Calculated properties

Crystal; Space group; System; Method; Remark; Net magnetic moment [μB/atom]; measured
NiAlCl6; C2/m; +4.5% biaxial strain in the (100) plane, other dimensions held; optPBE-vdW; -; 0.12; -
monoclinic Fe₃Co₂Pt₄Ni₃; P2/m; -; hybrid DFT (HSE06); -; 1.55; -
L10 NiPt; -; +3% shear strain between [001] and [100]; r2SCAN+rVV10; -; 0.63; unstrained Ni0.5Pt0.5 (alloy, Fm-3m): saturation moment per atom 0.22 μB (average moment per atom)
orthorhombic MnIrBi₃; Cmmm; -; DFT (r2SCAN); -; 0.78; -
C30H15IN9; P1; at 2 GPa; DFT (LDA); -; 0.00; -
orthorhombic ZnPt₄Ni₂Pd₂; Imm2; on the lattice of MgPt4Ni2Pd2; DFT-PBEsol; -; 0.15; -
L10 CoNi; -; started as Cmmm; WC; -; 1.16; CoNi (Fm-3m): saturation moment per atom 1.2 μB (extrapolated to 0 K and infinite field, magnetic induction)
Ni3Co2; C2/c; -; HSEsol; -; 1.25; -
orthorhombic Cu₂CoI₄; Fmm2; -; DFT-PBEsol; -; 0.00; -
rhombohedral Ca₂MnBr₆; R3̄; -; HLE17; -; 0.56; -
Mn2Rh3Sb; P-3m1; -; DFT (r2SCAN); -; 1.67; -
Ca2MnO3Br; P4/nmm; -; HISS; not the ground state; 0.57; -
monoclinic Co₈Rh₃; C2/m; -; BEEF-vdW; -; 1.45; -
cubic Mn₃Se₄; Fd3̄m; on the lattice of Ni3Se4; hybrid DFT (HSE06); -; 1.28; -
Os4FeGa5; P4/mmm; +1.6% biaxial strain in the (110) plane, other dimensions held; DFT-PBEsol; -; 0.15; -
RuFeIr4; Pmmm; -; optB88-vdW; -; 0.33; -
trigonal Mo₂IrO₆; P3̄m1; -; DFT (LDA); not the ground state; 0.39; -
rhombohedral Co₃Ge₂S₂; R3̄m; -; DFT-PBEsol; -; 0.06; -
Mn2CoPd9; P4/mmm; -; BEEF-vdW; -; 1.06; -
cubic TiIrCoCu; F4̄3m; -; vdW-DF-cx; -; 0.13; -
BaFeRhO6; P312; at 3 GPa; hybrid DFT (HSE06); doubtful; 0.11; -
rhombohedral Ba₄TiRu₃O₁₂; R3̄m; -; MS1; -; 0.20; -
monoclinic Fe₄B₃; C2/c; -; DFT-PBEsol; -; 0.89; -
rhombohedral Hf₂MnCo₃; R3̄m; -; hybrid DFT (HSE06); -; 0.98; -